First-principles data

Fe3Ni3Cd2C2 [P4mm] by DFT (PBE) -> electronic density of states near the Fermi level (within about 0.2 eV) 0.936 states/eV per atom, near-EF spin polarization -6.46 %, max. atomic spin moment ms 1.942 μB
ordered ZrS1.5Se0.5 [P-3m1] by PBE+D3(BJ) -> average volume per atom 22 Å^3/atom
MnFe2Pd2Ni7 [Pmm2] by SevenNet-l3i5 (machine-learned potential) -> compression modulus 168 GPa
Li2O [Pn-3m] by WC (remark: without LO-TO splitting) -> ω_max(Γ) 745 cm^-1 [experiment: Li2O (antifluorite, Fm-3m): highest zone-centre phonon 520 cm⁻¹ (powder, Raman spectroscopy)]
CsAu3O2 [P-3m1] by GLLB-SC -> conduction-band effective mass 2.13 mₑ
Pb4SiC3 [P3m1], under 2 GPa pressure by rev-vdW-DF2 -> average volume per atom 20 Å^3/atom
ordered Ge0.75Sn0.25 [P-4m2], under biaxial strain of +2% in the (100) plane by MACE-MPA-0 (machine-learned potential) -> strain energy 6.283 meV/atom, ⟨σ∥⟩ (tension positive) 1.875 GPa
VOCl, two-dimensional crystal by rSCAN -> magnetic moment per atom 0.7 μ_B/atom